Calculations on the (11-20) face of La2ZnVO6 in R-3, #148 (8.4 Å thick layer) with HSE12 yield a calculated band-gap energy of 3.79 eV.

With MS-B86bl, we obtain for the (100) surface of BaAg4Sb2 in P42/mnm (12.7 Å film) a calculated band-gap energy of 0.00 eV.

Calculations on the (001) surface of PtSTe in P21/m (13.4 Å film) with HSE12+SOC yield a calculated band-gap energy of 0.00 eV.

With HSE06, we obtain for YScTa2Ir4P4 in Pm, #6 a calculated band-gap energy of 1.08 eV.

Calculations on MgMnIn4S8 in R3m with PBEsol+DMFT yield a calculated band-gap energy of 0.90 eV.

Calculations on the (001) face of Hf3CoGa3 in C2/m, #12 (12.4 Å thick layer) with HSE06 yield a calculated band-gap energy of 0.00 eV.

With HSE12, we obtain for Pb4CdS3Te2 in C2/m, #12 a calculated band-gap energy of 1.20 eV.

With HSE06+D3(BJ), we obtain for a sheet of AgP2VS6 in P2/c (2 layers) (remark: not the ground state; doubtful) a calculated band-gap energy of 1.54 eV.

With PBEsol, we obtain for the (001) face of Au5Zn2Al2 in C2/m, #12 (5.2 Å thick layer) a calculated band-gap energy of 0.00 eV.

Calculations on Fe2PtPd in P4/mmm, #123 with HSE06 yield a calculated band-gap energy of 0.00 eV.

Calculations on the (100) face of β-MoB (4.7 Å thick layer) with r2SCAN yield a calculated band-gap energy of 0.00 eV. Experiment gives bulk MoB (β, Cmcm) a band gap of 0 eV (metallic, no gap).

Calculations on HfZrVN3 in Imm2, #44 with PBEsol+DMFT yield a calculated band-gap energy of 0.00 eV.

With HSE06, we obtain for hexagonal InGaO3 a calculated band-gap energy of 3.31 eV. In experiments on InGaO3 (β-Ga2O3 type, C2/m), the band gap is 3.3 eV (approximate).

With MGGAC, we obtain for BaTiSn2O6 in P4mm, #99 a calculated band-gap energy of 1.54 eV.

Calculations on the (100) surface of LaInOSe2 in P4/nmm (8.2 Å film) with PBEsol yield a calculated band-gap energy of 1.27 eV.

With HSE12s, we obtain for the (100) face of In3Al2Sb5 in I-4m2, #119 (4.5 Å thick layer) a calculated band-gap energy of 1.53 eV.

Calculations on the (110) surface of AuCu in Pm-3m (8.6 Å film) with HSE06 yield a calculated band-gap energy of 0.00 eV.

Calculations on the (110) face of MoIr3Al2 in P4/mmm, #123 (12.2 Å thick layer) with HSE06 yield a calculated band-gap energy of 0.00 eV.

Calculations on Pd3Zn2O8 in C2/m with PBEsol yield a calculated band-gap energy of 0.92 eV.

With HSE06, we obtain for the (110) face of ScHf4Rh5 in P4/mmm, #123 (9.2 Å thick layer) a calculated band-gap energy of 0.00 eV.

With HSE06, we obtain for CuSn2 in Fm-3m, #225 a calculated band-gap energy of 0.00 eV.

Calculations on CsKSc2Te4 in C2/m with HSE06 yield a calculated band-gap energy of 1.65 eV.

With r2SCAN, we obtain for the (100) face of Mn2FeNi in I-4m2, #119 (5.2 Å thick layer) a calculated band-gap energy of 0.00 eV.

Calculations on the (100) surface of TlSbO4 in Cmmm (10.3 Å film) with WC yield a calculated band-gap energy of 0.00 eV.

With HSE06, we obtain for the (001) surface of Sb4Se3Te3 in Immm (10.8 Å film) a calculated band-gap energy of 0.00 eV. In the lab, bulk Sb2Se1.5Te1.5 (alloy) shows an optical gap of 0.09 eV (optical properties).

With HISS, we obtain for the (100) face of EuGa4 in I4/mmm, #139 (6.5 Å thick layer) a calculated band-gap energy of 0.00 eV.

Calculations on Pb4Cd2O4Br3Cl in P1, #1 with HSE06 yield a calculated band-gap energy of 3.14 eV.

Calculations on a two-dimensional crystal of orthorhombic CuGeO3 (2-layer-thick film) with HSE03 (remark: not the ground state) yield a calculated band-gap energy of 3.00 eV. When bulk CuGeO3 (orthorhombic chain germanate, Pmma) is measured, the band gap is 3.5 eV (optical absorption).

Calculations on the (100) face of Ti4Nb2CN5 in C2/m, #12 (4.5 Å thick layer) with HSEsol yield a calculated band-gap energy of 0.00 eV.

Calculations on the (110) face of Pd4CuAl3 in P4/mmm, #123 (4.3 Å thick layer) with PBEsol yield a calculated band-gap energy of 0.00 eV.

With HSEsol, we obtain for the (311) face of alpha-CaF2 (8.2 Å thick layer) a calculated band-gap energy of 7.39 eV. Experiment gives bulk CaF2 (Fm-3m) a band gap of 12.0 eV.

Calculations on Mg5BeNiO8 in Immm, #71 with HSE06 yield a calculated band-gap energy of 3.25 eV.